DFT results

Nb₂VN₃ (P3̄m1, no. 164), under 3 GPa by PW91 → density of electronic states g(E) within roughly 0.2 eV on either side of the Fermi level 0.600 states/eV per atom
PtNiSi₃ (P3m1, no. 156) by LDA → density of electronic states g(E) within roughly 0.2 eV on either side of the Fermi level 0.445 states/eV per atom
TiS (P63/mmc) by PBE → density of electronic states g(E) within roughly 0.2 eV on either side of the Fermi level 0.594 states/eV per atom
chromium(III) telluride (Cr₂Te₃) (R3̄, no. 148), ε_[0001] = +1.2%, uniaxial by LDA (remark: doubtful) → density of electronic states g(E) within roughly 0.2 eV on either side of the Fermi level 0.443 states/eV per atom, spin polarization near EF 17.16 %
Co3NiSiPb (P3m1), -1.5% uniaxial strain along [0001] by r2SCAN+rVV10 → density of electronic states g(E) within roughly 0.2 eV on either side of the Fermi level 0.692 states/eV per atom, spin polarization near EF -54.80 %, highest spin magnetic moment among all atomic sites 1.360 μB
Nb₂Se₃ (P2₁/m, no. 11) by r2SCAN → density of electronic states g(E) within roughly 0.2 eV on either side of the Fermi level 0.458 states/eV per atom
In₄PO₄I (C2/m, no. 12), +3% [100] uniaxial strain, lateral dimensions fixed by PBEsol → density of electronic states g(E) within roughly 0.2 eV on either side of the Fermi level 0.353 states/eV per atom, strain energy 5.459 meV/atom, σ (uniaxial, tension positive) 2.994 GPa
ordered Hf₀.₂Zr₀.₈N (C2/m, no. 12), sheared by +4.5% between the [010] and [100] axes by PBE → density of electronic states g(E) within roughly 0.2 eV on either side of the Fermi level 0.340 states/eV per atom, strain energy 14.99 meV/atom, shear stress σs 8.894 GPa
CuIrNiAl (R3m, no. 160) by optB88-vdW → density of electronic states g(E) within roughly 0.2 eV on either side of the Fermi level 0.754 states/eV per atom
iron(II) oxide (FeO) (Fm3̄m, no. 225), ε_[111] = +3%, uniaxial by PBEsol → density of electronic states g(E) within roughly 0.2 eV on either side of the Fermi level 0.661 states/eV per atom, mean Fermi velocity ⟨vF⟩ 2.922 10⁵ m/s, spin polarization near EF -92.68 %, highest spin magnetic moment among all atomic sites 3.604 μB, strain energy 2.713 meV/atom, σ (uniaxial, tension positive) 2.935 GPa; vs experiment: FeO (Fm-3m): ordered moment 4.03 μB (for Fe, for the composition Fe₀.₉₉O, at 8 K, by neutron diffraction, on a powder)
Sc3Y2N5 (I4/mmm), on the lattice of Sc3In2N5 by WC → density of electronic states g(E) within roughly 0.2 eV on either side of the Fermi level 0.031 states/eV per atom
HgGaSSe, two-dimensional (2D) nanosheet, +1% equibiaxial in-plane strain by PBE → density of electronic states g(E) within roughly 0.2 eV on either side of the Fermi level 0.428 states/eV per atom, strain energy 1.181 meV/atom, average in-plane stress σ2D (+ tensile, − compressive) 0.773 N/m
Pd2AuNiGe2 (P-6m2) by r2SCAN → density of electronic states g(E) within roughly 0.2 eV on either side of the Fermi level 0.464 states/eV per atom
Sn₃Se₄Te₂ (P3̄m1, no. 164), biaxial ε∥ = -1%, (0001) plane by r2SCAN (remark: doubtful: the k-mesh, or the interpolation on it, may be too coarse) → density of electronic states g(E) within roughly 0.2 eV on either side of the Fermi level 0.218 states/eV per atom
TaMoP₂Cl₂ (P6̄m2, no. 187) by LDA (VWN) → density of electronic states g(E) within roughly 0.2 eV on either side of the Fermi level 0.658 states/eV per atom
germanium (Ge) (R3̄m, no. 166) by r2SCAN+rVV10 → density of electronic states g(E) within roughly 0.2 eV on either side of the Fermi level 0.356 states/eV per atom, mean Fermi velocity ⟨vF⟩ 7.996 10⁵ m/s
CoNiGeSi (P2₁, no. 4), biaxial ε∥ = -1.5%, (010) plane by PBE → density of electronic states g(E) within roughly 0.2 eV on either side of the Fermi level 0.448 states/eV per atom
TiMoSi₄ (Amm2, no. 38) by WC → density of electronic states g(E) within roughly 0.2 eV on either side of the Fermi level 0.558 states/eV per atom
VReS₄ (P6̄m2, no. 187), under 2 GPa by LDA → density of electronic states g(E) within roughly 0.2 eV on either side of the Fermi level 0.863 states/eV per atom
HfSeTe, two-dimensional (2D) nanosheet by PBEsol → density of electronic states g(E) within roughly 0.2 eV on either side of the Fermi level 0.178 states/eV per atom
gamma-titanium monohydride (P4₂/mmc, no. 131) by WC → density of electronic states g(E) within roughly 0.2 eV on either side of the Fermi level 0.595 states/eV per atom, mean Fermi velocity ⟨vF⟩ 2.406 10⁵ m/s
ZrWC₂ (R3̄m, no. 166) by PBE → density of electronic states g(E) within roughly 0.2 eV on either side of the Fermi level 0.285 states/eV per atom, mean Fermi velocity ⟨vF⟩ 5.993 10⁵ m/s
Zr₂Ta₃C₅ (R3̄m, no. 166), biaxial ε∥ = -3.6%, (0001) plane by RPBE → density of electronic states g(E) within roughly 0.2 eV on either side of the Fermi level 0.259 states/eV per atom
monoclinic niobium ditelluride by r2SCAN+rVV10 → density of electronic states g(E) within roughly 0.2 eV on either side of the Fermi level 0.385 states/eV per atom